Calculated properties

According to revTPSS, hexagonal Pd₂Ge (space group P6₃/mmc) (on the lattice of Pd2Si) has an electronic density of states near the Fermi level (within about 0.2 eV) of 0.460 states/eV per atom.
At the PBEsol level, a free-standing 2D crystal of Mo₃SSe₃Te₂ (+1% biaxial strain in its plane) (remark: doubtful) shows an ionization potential of 5.32 eV.
According to SCAN, trigonal WZr₂HfN₄ (space group P3m1) (at 4.5 GPa) has a calculated band gap E_g of 0.00 eV.
At the PBEsol level, hexagonal potassium antimonide shows a K_0 of 13 GPa.
At the PBE+D3(BJ) level, orthorhombic ReMo₃S₈ (space group Pmm2) (-3% biaxial strain in the (010) plane) shows a mean atomic volume of 16.3 Å³ per atom.
Measurements on SiO2 (P42/mnm) find an optical gap of 8.75 eV (single crystal, 290 K, optical absorption threshold). At the WC level, low quartz (silica) shows a calculated minimum direct band gap of 5.936 eV.
According to PBEsol, orthorhombic NiCo₃Fe₄ (space group Cmmm) has an electronic density of states near the Fermi level (within about 0.2 eV) of 0.999 states/eV per atom, a spin polarisation of the electronic states near the Fermi level of -69.66 % and a maximum site-projected spin moment of 2.813 μ_B.
According to PBEsol, monoclinic RuAl₂BaO₆ (space group P2₁/m) has a ⟨d⟩ from the Ru site to its 4 NNs of 1.879 Å.
Experiment gives unstrained MgAg (Pm-3m) a volume of 18.16 Å³/atom (diffraction). According to SevenNet-l3i5 (machine-learned potential), MgAg (space group R-3m) (-4.5% biaxial strain in the (0001) plane) has a mean atomic volume of 18.1 Å³ per atom.
At the LDA level, tetragonal Ge₃Si (space group P4̄m2) (-3% biaxial strain in the (100) plane, other dimensions held) (remark: without LO-TO splitting) shows a highest phonon wavenumber at q = 0 (without LO–TO splitting) of 429 cm-1.
At the PBE level, monoclinic ZrHfCo₄Si₄ (space group C2/m) (remark: doubtful: it includes the strain energy of another functional's geometry) shows an E_f of -0.76 eV per atom.
According to LDA, trigonal NbTaN₂ (space group P3m1) has a mean atomic volume of 12.6 Å³ per atom.
At the r2SCAN level, tetragonal SnCsClIBr (space group P4/mmm) (-2.4% uniaxial strain along [100]) shows a mean atomic volume of 40.4 Å³ per atom.
According to rVV10, cubic HgNa₃ (space group Fm3̄m) (at 6 GPa) has an electronic density of states near the Fermi level (within about 0.2 eV) of 0.378 states/eV per atom and a mean Fermi velocity ⟨v_F⟩ of 8.447 10⁵ m/s.
At the PBE level, a free-standing 2D crystal of GeBi₂Se₂Te₂ (remark: doubtful) shows an ionization potential of 5.87 eV.
At the PBEsol level, LaMnZn2 (space group P4/mmm) (spins alternating (100) planes) shows an a-axis length of 3.194 Å, a cell length c of 7.203 Å, a ρ_calc of 7.335 g/cm3 and an average nearest-neighbor distance ⟨d_NN⟩ of 2.758 Å.